Calculated properties

Q: What does HSE06 hybrid DFT give for Zn2SeTe [P3m1]?
A: The calculated width of the largest electronic gap close to E_F is 1.462 eV and the calculated occupied-unoccupied gap is 1.462 eV.
In experiments on ZnSe0.5Te0.5 (alloy, F-43m), the band gap is 2.3 eV.

Q: What does GGA-PBEsol give for a lead-on-molybdenum substitution (next to 8 Mo) in intermetallic W3Mo5 [Im-3m] (1/20 substitution)?
A: The ΔE_sub is 2.15 eV.

Task: estimate the DSH result for a barium-on-lanthanum substitution in SrLa2S2F4 [I4/mmm] (1/10 substitution) (remark: doubtful).
Answer: net spin magnetic moment per cell 1 Bohr magnetons

Q: What does HSEsol give for a (001)-oriented surface of intermetallic Nb8Fe [Fmmm] (13.6 Å thick layer)?
A: The DOS within ~0.2 eV of E_F is 0.858 states/eV per atom.

Task: estimate the LAK result for a (110)-oriented surface of zinc-blende BePo [F-43m] (6.2 Å thick layer).
Answer: E_vac − E_VBM 4.98 eV

Task: estimate the r2SCAN meta-GGA result for a neutral molybdenum-site vacancy (site 2 of 2) in Hf2Mo4CN5 [C2] (36-atom supercell).
Answer: mean radial displacement of the defect's first coordination shell (positive outward) 0.114 Å and maximum atomic displacement in the host lattice 0.264 Å

Q: What does HISS give for a (100) slab of CaAl2Se4 (calcium aluminum selenide) (slab thickness of about 7 Å, indexed in the ordered cell, Se atoms nearest the surface replaced with Te)?
A: The calculated smallest valence-to-conduction band gap at the same k-point is 3.664 eV.

Task: estimate the GGA-PBEsol result for In3Te2S2 [P-1].
Answer: calculated band gap 0.00 eV

Task: estimate the r2SCAN meta-GGA result for a neutral boron interstitial defect in intermetallic WMoCu2Al8 [P312] (36-atom supercell).
Answer: maximum atomic displacement in the host lattice 0.549 Å

Task: estimate the r2SCAN meta-GGA result for a cadmium-on-iron substitution in Heusler FeCo2Ga (1/8 substitution).
Answer: length of lattice vector a 5.713 Å, average distance from the dopant site to its 8 nearest neighbors 2.550 Å and atomic volume change ΔΩ/Ω_0 2.237 %

Q: What does DFT-LDA give for a molybdenum-on-silicon substitution in monoclinic Cu2SiS3 (1/6 substitution)?
A: The net spin magnetic moment per cell is 2 Bohr magnetons and the largest on-site spin moment is 1.468 Bohr magnetons.

Q: What does HSE06 hybrid DFT give for SrCa2In2As4 (strontium calcium indium arsenide) [C2/m]?
A: The Sr–neighbour distance averaged over the 5 closest atoms is 3.174 Å and the Ca–neighbour distance averaged over the 5 closest atoms is 3.014 Å.

Q: What does PET-OMAD-S (machine-learned potential) give for intermetallic Ti3Bi [I4/mcm] (remark: without LO-TO splitting)?
A: The highest phonon wavenumber at q = 0 (without LO–TO splitting) is 333 1/cm.

Q: What does DFT-LDA give for Cd substituting for Pd in Ti2PtPd [Cmmm] (1 in 8)?
A: The DOS within ~0.4 eV of E_F is 1.105 states/eV per atom.

Q: What does GGA-PBEsol give for a selenium-on-carbon substitution in monoclinic Ag2CO3 (1/6 substitution)?
A: The calculated width of the largest electronic gap close to E_F is 0.637 eV and the calculated occupied-unoccupied gap is 0.637 eV.
When Ag2CO3 (P21/m) is measured, the optical gap is 2.36 eV (from a Tauc plot for an indirect gap, at an unstated temperature, by diffuse reflectance, on a powder).

Task: estimate the vdW-DF-cx result for an iridium-on-vanadium substitution in NbVO5 (niobium vanadium oxide) [Pnma] (1/4 substitution).
Answer: calculated width of the largest electronic gap close to E_F 0.593 eV and calculated occupied-unoccupied gap 0.593 eV